DFT results

α-HAlO2 was studied in HSE06, where its calculated E_g (direct) equals 7.351 eV.
ScAlN2 [P-6m2] (+1.5% shear strain between [1-100] and [0001]) was studied in GLLB-SC, where its calculated E_g (direct) equals 3.671 eV.
antifluorite Rb2Se [Fm-3m] was studied in PBE, where its calculated E_g (direct) equals 2.143 eV.
Within mBJ, Sn3SeTe2 [C2/m] (remark: doubtful: the gap is so narrow that the bands may be crossed or inverted) is found to have a calculated E_g (direct) of 0.108 eV.
Y3InGaN5 [R3m] was studied in HSE03, where its calculated E_g (direct) equals 2.384 eV.
Within LDA, BiSbSe3 [Cc] is found to have a calculated E_g (direct) of 0.837 eV.
Within HSE06@PBE, CdZn2S2Te [Imm2] (on the lattice of MgZn2S2Te) is found to have a calculated E_g (direct) of 1.497 eV.
SnGeSi6 [Cm] (+1.6% biaxial strain in the (010) plane, other dimensions held) was studied in PBE0@PBE, where its calculated E_g (direct) equals 1.783 eV.
Within HSE03, Sc2InAlO6 [R3] is found to have a calculated E_g (direct) of 4.810 eV.
Within WC, LiAlS2 [P3m1] is found to have a calculated E_g (direct) of 1.433 eV.
aluminum sulfide [R-3c] was studied in PBE+D3(BJ), where its calculated E_g (direct) equals 2.715 eV. As measured, Al2S3 (P61) has a band gap of 4.1 eV.
Within PBEsol, Ba2BiTaS6 [Fm-3m] is found to have a calculated E_g (direct) of 1.043 eV.
Within r²SCAN, Cd4SSeTe2 [P3m1] is found to have a calculated E_g (direct) of 0.584 eV.
Pb2GaTaN4 [P4mm] (at 6 GPa) was studied in LDA, where its calculated E_g (direct) equals 0.782 eV.
β-tin nitride [P63/m] was studied in HSE06@PBE, where its calculated E_g (direct) equals 1.299 eV. Experiment gives Sn3N4 (Fd-3m) a band gap of 1.6 eV (powder, soft X-ray absorption and emission spectroscopy).
Within HSE06@PBE, HfPtS2Se2 [Pm] (+1.5% shear strain between [010] and [100]) is found to have a calculated E_g (direct) of 1.440 eV.